Compound  Symmetry  Case  Functional  Remark  Result  expt.
InGa5P5As  P3m1  +1% uniaxial strain along [0001]  revPBE  -  energy relative to the unstrained cell 0.907 meV/atom; uniaxial stress, positive in tension 1.302 GPa  -
MnO  R-3m  (0001) biaxial strain, ε = -1%  PET-OMat-S (machine-learned potential)  -  volume 11.4 Å³/atom  unstrained MnO (Fm-3m): volume 10.99 Å³/atom (diffraction)
baddeleyite-type TiO2  P21/c  -  HSE03  -  calculated smallest direct gap 3.553 eV  TiO2 (anatase, I41/amd): smallest direct gap 3.98 eV (experiment quoted from earlier work)
Ag9InSn2  P-6m2  (11-20) biaxial strain, ε = -2.4%  DFT-PBE  -  volume 19.7 Å³/atom  -
FeSiAs  F-43m  -  DFT-PBE  -  density of states within about 0.2 eV of the Fermi level 0.778 states/eV per atom; mean Fermi velocity 3.422 10⁵ m/s  -
rocksalt LiH  -  (001) biaxial strain, ε = +1%  PET-OMAD-S (machine-learned potential)  -  volume 7.9 Å³/atom  unstrained LiH (Fm-3m): volume 8.16 Å³/atom (diffraction)
FeTaS4  P-6m2  (0001) biaxial strain, ε = +3%  rev-vdW-DF2  -  net magnetic moment 0.25 μB/atom  -
WMoS2Te2  P-6m2  -  rVV10  without LO-TO splitting  highest zone-center phonon frequency 387 cm-1  -
GeBiSb3S7  P3m1  -  DFT (r2SCAN)  doubtful  hole mass (harmonic mean over directions) 0.705 m_e  -
Cu2InGaSe4  I-4  (100) biaxial strain, ε = +3%  DFT-PBEsol  -  energy relative to the unstrained cell 8.536 meV/atom; mean in-plane stress, positive in tension 2.006 GPa  -
Na3PSe3  P213  -  PET-OMAD-S (machine-learned potential)  -  formation energy -0.76 eV/atom  -
GaBP2  P-4m2  -  PET-OMAD-S (machine-learned potential)  -  bulk modulus 115 GPa  -